Simulation summary

Sr2Au3Al4As (space group No. 115) / DFT-PBEsol / ΔE_f -0.64 eV atom⁻¹
MnAsTe2 (space group No. 166), 1:1 superlattice / DFT-PBEsol / net magnetization 1.08 μB per atom
Cu4SnGeS6 (space group No. 1), 1:1 superlattice / PET-OMat-S+D3(BJ) (machine-learned potential) / ΔE_f -0.39 eV atom⁻¹
Zr3Pb (space group No. 194) / PET-OMat-S (machine-learned potential) / ΔE_f -0.15 eV atom⁻¹
RuPtCuAl3 (space group Cmmm), 2 + 2 superlattice / PET-OMat-S (machine-learned potential) / ΔE_f -0.65 eV atom⁻¹
Ca2LuGeN (space group No. 123) / DFT-PBEsol / ΔE_f -0.99 eV atom⁻¹
Heusler MnCo2Si (space group No. 225) / mBEEF / DOS within ~0.4 eV of E_F 0.294 states/eV per atom / spin polarisation of the electronic states near the Fermi level 94.46 % / largest on-site spin moment 3.168 Bohr magnetons [measured: ordered moment 3.6 μB (L21, for Mn)]
V2FeRu (space group No. 47), 3:3 superlattice / DFT-r2SCAN (remark: doubtful: it includes the strain energy of another functional's geometry) / ΔE_f -0.16 eV atom⁻¹
Ba2SrMgSe4 (space group P2/m) / DFT-HSE06 / directionally averaged hole effective mass (harmonic mean) 0.461 m0
CoNi3Al2 (space group Cm) / OFR2 (remark: doubtful: it includes the strain energy of another functional's geometry) / ΔE_f -0.32 eV atom⁻¹
SrPt2GeSi (space group P4/nmm) / DFT-r2SCAN / ΔE_f -0.93 eV atom⁻¹
Rh6IrPt (space group P4/mmm), 1 + 1 superlattice / rSCAN (remark: doubtful: it includes the strain energy of another functional's geometry) / ΔE_f -0.02 eV atom⁻¹
Au2In3 (space group No. 164) / PET-MAD-S 1.6 (machine-learned potential) / ΔE_f -0.22 eV atom⁻¹
CuHg2GaS4 (space group No. 121) / optB88-vdW / calculated VBM–CBM gap 0.00 eV
Fe3Co3Ni2 (space group No. 13), 2:2 superlattice / DFT-PBEsol / volume per atom 10.7 Å3/atom
TaPd5 (space group No. 12) / DFT-r2SCAN / ΔE_f -0.40 eV atom⁻¹
M'-type GdTaO4 / DFT-PBEsol / net magnetization 1.17 μB per atom [measured: GdTaO4 (C2/c): saturation moment per atom 1.147 μB (powder, saturating magnetisation at 2 K and 9 T)]
Y2SnGe (space group No. 38), 1:1 superlattice / DFT (LDA) (remark: doubtful: it includes the strain energy of another functional's geometry) / ΔE_f -0.87 eV atom⁻¹
TaN (space group No. 189) / DFT-HSE06 (remark: doubtful: it includes the strain energy of another functional's geometry) / ΔE_f -1.34 eV atom⁻¹ [measured: TaN (phase not stated): formation enthalpy -58.2 kcal/mol (298 K)]
CsCl-type TaW / DFT-PBEsol / optical reflectance for 589 nm light 50.91 % / optical constant n at 193 nm 1.212
CaLaCuSe3 (space group No. 11) / LAK / calculated VBM–CBM gap 0.91 eV
RbAgC2 (space group P42/mmc) / DFT-HSE06 / volume per atom 28.4 Å3/atom
K2ZrTiO6 (space group No. 8), 1:1 superlattice / DFT-r2SCAN / volume per atom 13.4 Å3/atom
Mg2Au4AlGa (space group No. 187), 2:2 superlattice / DFT-r2SCAN (remark: doubtful: differences from other cells or methods may come from unequal k-meshes, smearings or other settings) / DOS within ~0.4 eV of E_F 0.205 states/eV per atom